Simulation summary

Calculations on hexagonal ZnSe (+1% uniaxial strain along [0001], other dimensions held) with GGA-PBEsol (remark: doubtful) yield a mean electronic relative permittivity of 7.359 and a long-wavelength refractive index (mean over directions) of 2.713. In experiments on unstrained ZnSe (F-43m), the electronic permittivity is 5.7 and the refractive index is 2.4 (at 2500 nm).

Calculations on RhCo₃ [Cmmm, orthorhombic] with rSCAN yield a density of states within about 0.2 eV of the Fermi level of 0.863 states/eV per atom, a mean Fermi velocity of 3.768 10⁵ m/s, a spin polarisation near the Fermi level of -60.27 % and a largest spin moment on one atom of 2.014 μB.

With MS2, we obtain for ordered In₀.₅Al₀.₅P [P3m1, trigonal] a volume of 23 Å³ per atom.

With MACE-MPA-0+D3(BJ) (machine-learned potential), we obtain for BaPbTi₂O₆ [Pmm2, orthorhombic] a volume of 13 Å³ per atom.

With GGA-PBE, we obtain for InGa3Al2As6 [C2] (+1.8% shear strain between [001] and [010]) an electron effective mass of 0.04 electron masses.

With LDA, we obtain for TaV₂ReS₈ [P2/m, monoclinic] a density of states within about 0.4 eV of the Fermi level of 0.586 states/eV per atom.

Calculations on epsilon-FeSi [P213] with WC (remark: doubtful: the gap is so narrow that the bands may be crossed or inverted) yield a calculated band gap of 0.1 eV. Experiment gives it a band gap of 0.07 eV (cubic B20, single crystal, infrared reflectivity).

With HSE06@PBE, we obtain for ordered Cd₀.₇₅Zn₀.₂₅S₀.₅Se₀.₅ [Pm, monoclinic] (+0.75% uniaxial strain along [010]) a calculated band gap of 1.5 eV.